First-principles data

MACE-MPA-0 (machine-learned potential) predicts that VPtAl intermetallic (P63/mmc, hexagonal) has a mean atomic volume of 14.5 Å^3/atom.
DFT (PBEsol) predicts that Ce2NOCl (P3m1, trigonal) has a mean atomic volume of 18.6 Å^3/atom.
r2SCAN+D3(BJ) predicts that paraguanajuatite (bismuth selenide) (+3% uniaxial strain parallel to [1-100]) has a mean atomic volume of 29.3 Å^3/atom. Experiment gives unstrained Bi2Se3 (R-3m) a volume of 28.38 Å³/atom (diffraction).
SevenNet-l3i5 (machine-learned potential) gives Sc6Co2Ru3 (Immm) a mean atomic volume of 17.7 Å^3/atom.